Benchmark for Na5CuO2S (P4/mmm)

Lattice constant a
- calculated, DFT (r2SCAN): 4.511 Å
- expt.: 4.55 Å (diffraction)

Volume
- calculated, r²SCAN+rVV10: 18.15 Å³/atom
- calculated, DFT (PBE): 19.12 Å³/atom
- calculated, DFT (r2SCAN): 18.38 Å³/atom
- expt.: 18.84 Å³/atom (diffraction)

Lattice constant c
- calculated, DFT (r2SCAN): 8.107 Å
- expt.: 8.192 Å (diffraction)